* BaY2Si2O8 (space group P3, #143): DFT-HSE06 computed bandgap 4.66 eV
* AgInSnSe4 (space group I-4): r²SCAN+rVV10 volume per atom 28.4 Å³/atom
* NbWC2 (space group Pmm2, #25): DFT-r2SCAN density 11.37 g/cm³, cohesive energy 7.57 eV atom⁻¹, DOS at EF 0.527 per eV per atom
* NaBaHgBi (space group F-43m): r²SCAN+rVV10 bulk elastic modulus 28 GPa
* LiSc3As2TeS (space group R3m, #160): DFT-r2SCAN G 38.8 GPa, Young's modulus 96.3 GPa
* HfGeBr4Cl2 (space group Cm, #8): DFT-r2SCAN G 2 GPa, Young's modulus 5 GPa
* ScIn4S6 (space group C2/m): DFT-PBEsol formation energy from the elements -0.80 eV atom⁻¹
* Sn5PoTe4 (space group I4mm): DFT-HSE06 computed direct band gap 0.46 eV
* B1 SrTe: AMSET without the carriers' screening of phonons (r²SCAN's bands fitted to HSE06's, with spin-orbit coupling) relative contribution of polar optical phonons to electron scattering in the pure crystal at 900 K 96 %, best-to-worst-axis S²σ ratio at 900 K from AMSET, at the electron concentration that maximizes the best-axis S²σ 1.0, n-type PF_max at 900 K (AMSET, best axis) 13.3 μW/(cm K²), n-type electrical conductivity from AMSET at a carrier density of 10¹⁹ cm⁻³ and T = 900 K 19 S/cm, μe (n = 10¹⁹ cm⁻³, 900 K, AMSET) 12 cm2/V·s
* perovskite CdTiO3 (space group Pnma, #62): G0W0 with the Bethe-Salpeter equation (from r²SCAN) computed optical bandgap at the G0W0/BSE level 3.64 eV, lowest zero-momentum exciton energy EX (G0W0/BSE) 3.64 eV, computed binding energy of the exciton associated with the optical gap 0.32 eV [experiment: band gap 2.8 eV (powder, diffuse reflectance)]
* GaSbHBr (space group P3m1, #156): r²SCAN with independent particles and HSE06's gap, where absorption reaches 1 per μm photon energy at α = 1 × 10⁴ cm⁻¹ 1.44 eV
* Zn2Pt3O8 (space group P4332): DFT-r2SCAN formation energy from the elements -0.87 eV atom⁻¹
* LiSiSe (space group P-3m1, #164): r²SCAN+rVV10 computed bandgap 0.75 eV
* K3Pb5ThF17 (space group P1, #1): DFT-r2SCAN bulk elastic modulus 44 GPa
* WO2 (space group Pnma), temperature: 300, grain: 50: Boltzmann equation in PET-MAD, on a structure that the potential relaxed and DFT didn't direction-averaged lattice thermal conductivity at 300 K from the phonon BTE with a machine-learning interatomic potential 22.57 W/(m·K), largest eigenvalue of the κl tensor at 300 K (MLIP + BTE) 25.33 W/(m·K), lowest directional lattice thermal conductivity at 300 K from the Boltzmann transport equation with a machine-learning interatomic potential 18.73 W/(m·K), max/min LTC anisotropy at 300 K (MLIP-BTE) 1.35, average isotopically pure lattice thermal conductivity at 300 K (BTE, machine-learning potential) 22.82 W/(m·K), average fractional linewidth Γ/ω at T = 300 K from the phonon BTE with an ML potential 0.54 %
* CsPt9CuSiAs2 (space group Amm2): DFT-r2SCAN electrical resistivity of a square nanowire 8 nm wide at 300 K (r2SCAN) 35.5 uOhm cm
* Tl2PdAs4Se6S2 (space group P-1), (010) surface: r²SCAN+rVV10 γ_surf 0.34 J m⁻²
* Hg2In4P5Se (space group Cm, #8): r²SCAN+rVV10 formation energy from the elements -0.19 eV atom⁻¹
* SrPb2Ge2O7 (space group R-3c, #167): DFT-r2SCAN volume per atom 17.1 Å³/atom
* Hf3Ti2BeSb3 (space group P63/mcm, #193), no spin: r²SCAN+rVV10 bulk elastic modulus 135 GPa
* Sr3WO6 (space group P21/c, #14): DFT-r2SCAN bulk elastic modulus 117 GPa
* Dy3GaO6 (space group Cmc21, #36): r²SCAN, static, by perturbation theory static Kurtz–Perry effective NLO coefficient dKP 1.01 pm/V, largest zero-frequency second-harmonic coefficient d for co-polarized fields 1.77 pm/V
* ZnMn4N5 (space group I4/m, #87), compare: mixture: RPBE volume calculated with the RPBE functional 9.54 Å³/atom, ΔEf (RPBE) 0.006 eV atom⁻¹, largest atomic magnetic moment calculated with the RPBE functional 3.05 Bohr magnetons
* Ca3WO6 (space group R-3, #148), temperature: 300, mass of: Ca, mass: 137.0: Boltzmann equation in r²SCAN+U, with Ca's mass set to 137 fraction of κL due to wave-like tunneling at 300 K from the r2SCAN+U Boltzmann transport equation with one element's atomic mass altered 5.38 %, relative contribution of four-phonon processes to the scattering of heat-carrying modes at 300 K, from the r²SCAN+U Boltzmann transport equation with the atomic mass of one element modified 3.7 %, phonon mean free path at 50% cumulative lattice thermal conductivity at 300 K (BTE, r2SCAN+U, one element's mass changed) 96.6 nm, lattice thermal conductivity along the a axis at 300 K from the Boltzmann transport equation using r²SCAN+U, with the mass of one element altered 6.96 W/(m·K), κ_lat,b(300 K) from r²SCAN+U BTE calculations with the mass of one atomic species changed 6.96 W/(m·K), lattice thermal conductivity along the c axis at 300 K (BTE, r2SCAN+U, one element's mass altered) 5.89 W/(m·K)
* HgGa2Se2 (space group P-6m2, #187): r²SCAN+rVV10 volume per atom 26.3 Å³/atom
* Ca2CoMnN2 (space group P42/mnm, #136), (001)-oriented surface: DFT-r2SCAN work function φ 2.80 eV
* rutile GeO2 (space group P42/mnm, #136): r²SCAN, at 300 K with vibrations phonon-corrected volume V at 300 K from the r2SCAN meta-GGA 9.40 Å³/atom [experiment: volume 9.20 Å³/atom (diffraction)]
* TiNb2Ga (space group Ama2, #40): DFT-r2SCAN (remark: the magnetic order is undecided) total magnetic moment per atom 0.15 μ_B/atom
* MgSnO2F2 (space group Pmma, #51), element: Sn: r²SCAN, calibrated isomer shift δ(¹¹⁹Sn) 0.05 mm/s
* ordered Cd0.75Zn0.25S (space group I-42m, #121), bands: hse06, direction: fastest, kelvin: 300, field: 100, length: 50: ensemble Monte Carlo (on r²SCAN's valleys corrected by HSE06) electron ⟨v⟩ over the first 50 nm travelled at F = 100 kV/cm 2.40 10⁷ cm/s, electron drift mobility in the field direction from Monte Carlo simulation 530 cm2/V·s
* CrVO4 (space group Cc, #9): r²SCAN+U density 4.61 g/cm³, energy above the lowest-energy combination of other phases 41 meV per atom
* Au2Bi3 (space group P63/mmc, #194): r²SCAN+rVV10 density 12.56 g/cm³, energy above the lowest-energy combination of other phases 28 meV per atom, cohesive energy 3.03 eV atom⁻¹, DOS at EF 0.37 per eV per atom